| crystal | space group | system | theory | remark | result | observed |
|---|---|---|---|---|---|---|
| CuC2NH2Br | #2 | under biaxial strain of -1.2% in the (010) plane | r2SCAN+D3(BJ) | - | longest H–neighbour distance in the first coordination sphere 1.083 Å | - |
| AgMnInS3 | #1 | - | HSE06 hybrid DFT | - | atomic volume 24.0 Å³/atom | - |
| CuScCl4 | #82 | in the CuInCl4 lattice | HSE06 hybrid DFT | doubtful: it relaxed to a cell whose proportions differ from the given one's by over 8% | calculated minimum vertical band gap 4.059 eV | - |
| Sb4Se4Br3Cl | #8 | - | r2SCAN+rVV10 | doubtful: it includes the strain energy of another functional's geometry | formation energy per atom -0.57 eV atom⁻¹ | - |
| SrZrSi2O7 | #63 | - | r2SCAN+D3(BJ) | - | hole conductivity effective mass (directional harmonic mean) 3.681 m_0 | - |
| K3Ta2BiO9 | #164 | under biaxial strain of +0.75% in the (0001) plane | DFT (PBEsol) | - | atomic volume 13.3 Å³/atom | - |
| chalcopyrite magnesium silicon arsenide | #122 | at 1 GPa | HSE06 hybrid DFT | - | calculated bandgap 1.77 eV | MgSiAs2 (I-42d) at ambient pressure: band gap = 1.83 eV |
| KNaO | #129 | - | DFT (PBEsol) | without LO-TO splitting | highest phonon wavenumber at q = 0 (without LO–TO splitting) 329 cm⁻¹ | - |